{"formula": "CsNa4H5", "sg": "C2/m", "xc": "r²SCAN", "density [g/cm^3]": 2.091, "average nearest-neighbor distance ⟨d_NN⟩ [Å]": 2.408, "unit-cell edge length a [Å]": 11.39, "b lattice parameter [Å]": 3.540, "lattice parameter c [Å]": 9.927, "conventional unit cell angle β [deg]": 114.2}
{"formula": "LiBGeO4", "sg": "I-4", "xc": "HSE", "mean atomic volume [A^3/atom]": 10, "measured": "volume = 9.99 Å³/atom (diffraction)"}
{"formula": "cubic Co3Hf", "sg": "Pm-3m", "xc": "r²SCAN", "E_form [eV/atom]": -0.1}
{"formula": "tetragonal Sc2SiO2", "sg": "I4/mmm", "xc": "r²SCAN", "N(E) within ~0.4 eV of E_F [states/eV per atom]": 0.225, "highest Γ-point phonon frequency of the simulation cell [cm⁻¹]": 724.8}
{"formula": "monoclinic HgCd2ZnS3Se", "sg": "Pm", "xc": "r²SCAN", "hole effective mass m_h* harmonically averaged over directions [m0]": 0.263, "highest Γ-point phonon frequency of the simulation cell [cm⁻¹]": 293.4, "enthalpy of mixing ΔH_mix from the Amm2 end members Cd3HgS3Se and Zn3HgS3Se [meV/atom]": 16.15}
{"formula": "rhombohedral InCd2SbO6", "sg": "R3", "xc": "PET-OMat-S (machine-learned potential)", "lowest zone-center optical phonon frequency (negative if imaginary) [cm⁻¹]": 89.84}
{"formula": "tetragonal Hg4SeSPo2", "sg": "I-4", "xc": "GGA-PBEsol", "VRH shear modulus G [GPa]": 11.85, "Hill-averaged Young's modulus [GPa]": 32.67, "c11 [GPa]": 54.28, "c12 [GPa]": 40.41, "c13 [GPa]": 40.26, "c33 [GPa]": 53.37}
{"formula": "orthorhombic Ga2Ru", "sg": "Fddd", "xc": "r²SCAN", "lowest zone-center optical phonon frequency (negative if imaginary) [cm⁻¹]": 78.71, "direction-averaged lattice contribution to the thermal conductivity at 300 K [W m-1 K-1]": 7.806, "direction-averaged lattice contribution to the thermal conductivity at 300 K with every element isotopically pure [W m-1 K-1]": 8.040, "measured": "thermal conductivity = 7 W/(m K) (polycrystal, 95% dense, 295 K, laser flash)"}
{"formula": "tetragonal Nb3W5", "sg": "P-4m2", "xc": "r²SCAN", "remark": "doubtful", "N(E) within ~0.2 eV of E_F [states/eV per atom]": 0.763}
{"formula": "Mg2Ag6B", "sg": "Fm-3m", "xc": "rSCAN", "mean atomic volume [A^3/atom]": 17}
{"formula": "RhAsSe", "sg": "P213", "xc": "r²SCAN", "unit-cell edge length a [Å]": 5.969, "density [g/cm^3]": 8.021, "average nearest-neighbor distance ⟨d_NN⟩ [Å]": 2.442, "measured": "RhAsSe (pyrite-type derivative): density = 8.16 g/cm³ (298 K, X-ray density)"}
{"formula": "Ta8Al2SiGe", "sg": "P422", "xc": "PET-OMat-S (machine-learned potential)", "speed of sound (shear waves, polycrystal) [km s⁻¹]": 2.676, "θ_D from elastic constants [K]": 346.1}
{"formula": "tetragonal Ag3TaTi4", "sg": "P4/mmm", "xc": "HSE", "bulk modulus B [GPa]": 122}
{"formula": "tetragonal MgCa4Sr", "sg": "P4/mmm", "xc": "GGA-PBEsol", "N(E) within ~0.2 eV of E_F [states/eV per atom]": 1.156, "VRH shear modulus G [GPa]": 7.55, "Hill-averaged Young's modulus [GPa]": 19.92, "c11 [GPa]": 25.11, "c12 [GPa]": 14.70, "c13 [GPa]": 16.79}
{"formula": "tetragonal Cs2TeCl4I2", "sg": "I4/m", "xc": "LAK", "hole effective mass m_h* harmonically averaged over directions [m0]": 1.901}
{"formula": "monoclinic Ga2Au3CuCa4", "sg": "Cm", "xc": "HSE12s", "theoretical energy band gap [eV]": 0.0}
{"formula": "Ca2HfOS3", "sg": "Immm", "xc": "HSE", "mean atomic volume [A^3/atom]": 21}
{"formula": "monoclinic AlInTe3", "sg": "P2_1/m", "xc": "MACE-MPA-0+D3(BJ) (machine-learned potential)", "mean atomic volume [A^3/atom]": 32}
{"formula": "monoclinic ordered Al0.25In0.75S2", "sg": "Cm", "xc": "r²SCAN+D3(BJ)", "CBM effective mass [m0]": 0.27}
{"formula": "monoclinic VZrSe2Te2", "sg": "P2/m", "xc": "HSE", "N(E) within ~0.2 eV of E_F [states/eV per atom]": 0.234, "spin polarization near the Fermi level [%]": 37.36, "maximum site-projected spin moment [μ_B]": 1.862}
{"formula": "tetragonal Ga3ZnBa", "sg": "I-4m2", "xc": "PET-MAD-S 1.6 (machine-learned potential)", "E_form [eV/atom]": -0.5}
{"formula": "orthorhombic PbGeSnSSe2", "sg": "Amm2", "xc": "SevenNet-0 (machine-learned potential)", "remark": "doubtful: the cell and its end members may not have kept one structure", "enthalpy of mixing ΔH_mix from the I4mm end members Pb2SnSSe2 and Ge2SnSSe2 [meV/atom]": 9.438}
{"formula": "orthorhombic nickel monoaluminide", "sg": "Imma", "xc": "BLYP", "theoretical energy band gap [eV]": 0.0, "measured": "NiAl (CsCl structure, Pm-3m): band gap = 0 eV (metallic, no gap)"}
{"formula": "Au3Cu", "sg": "P4/mmm", "xc": "r²SCAN", "N(E) within ~0.2 eV of E_F [states/eV per atom]": 0.276, "average electron speed at the Fermi level [10⁵ m/s]": 11.64, "polarization-averaged intraband plasma energy [eV]": 8.734, "ħω_p,ab [eV]": 8.862, "ω_p ∥ c [eV]": 8.474, "mean ρ_0 × λ over crystal directions [10⁻¹⁶ Ω m²]": 8.470}
{"formula": "cubic KTO", "sg": "Pm-3m", "case": "uniaxially strained by -1% along [111]", "xc": "rev-vdW-DF2", "mean atomic volume [A^3/atom]": 13, "measured": "unstrained KTaO3 (Pm-3m): volume = 12.69 Å³/atom (298 K, diffraction)"}
{"formula": "trigonal K2CsI3", "sg": "P-3m1", "xc": "HSE", "theoretical smallest valence-to-conduction band gap at the same k-point [eV]": 4.840}
{"formula": "monoclinic YInSc2N4", "sg": "P2/m", "xc": "LDA", "remark": "without LO-TO splitting", "maximum zone-center phonon frequency (no LO-TO splitting) [cm⁻¹]": 628}
{"formula": "tetragonal Co5MoTi4", "sg": "P4/mmm", "xc": "r²SCAN", "theoretical energy band gap [eV]": 0.0}
{"formula": "rhombohedral Mo3Ta3Sb2", "sg": "R32", "xc": "r²SCAN", "E_form [eV/atom]": -0.1}
{"formula": "tetragonal InBN2", "sg": "P-4m2", "case": "(110) in-plane biaxial strain of +0.75%", "xc": "r²SCAN", "out-of-plane strain normal to (110) [%]": -0.759}
{"formula": "tetragonal LuGeS", "sg": "P4/nmm", "xc": "GGA-PBEsol", "mean atomic volume [A^3/atom]": 19}
{"formula": "monoclinic Be2Si2AsP3", "sg": "C2", "xc": "r²SCAN", "density [g/cm^3]": 2.917, "average nearest-neighbor distance ⟨d_NN⟩ [Å]": 2.203, "unit-cell edge length a [Å]": 11.52, "b lattice parameter [Å]": 5.167, "lattice parameter c [Å]": 5.173, "conventional unit cell angle β [deg]": 116.5}